GGA-PBE predicts that alpha-quartz SiO₂ has a volume per atom of 13 Å³ per atom. Experimentally, it has a volume of 12.56 Å³/atom (diffraction). SevenNet-0 (machine-learned potential) predicts that SiGe (No. 186) has a volume per atom of 22 Å³ per atom. r²SCAN gives titanium-site manganese in TiTaO₄ (No. 109) (25% Mn) a net magnetic moment of the simulation cell (spin only) of 6.998 μ_B and a largest local magnetic moment (spin contribution) of 4.025 μ_B. LAK predicts that Ta₂NbSb (No. 40) has a heat of formation of -0.2 eV atom⁻¹.